We ran rVV10 on C6H3F3 (C2/c) (at 4.5 gigapascals) and found that its mean atomic volume is 8.8 Å^3/atom. Experiment gives C6H3F3 (C2/c) at ambient pressure a volume of 11.65 Å³/atom (233 K, diffraction).
When Lu2SnO (P4/nmm) is calculated with SevenNet-0 (machine-learned potential), the mean atomic volume is 20.7 Å^3/atom.
We ran PET-OMat-S (machine-learned potential) on YLu2Sc3Pd6 (Immm) (+0.5% uniaxial strain along [001]) and found that its mean atomic volume is 19.6 Å^3/atom.
When Ga2Se3S2 (Cm) is calculated with PBEsol+D3, the electron band mass is 0.28 mₑ.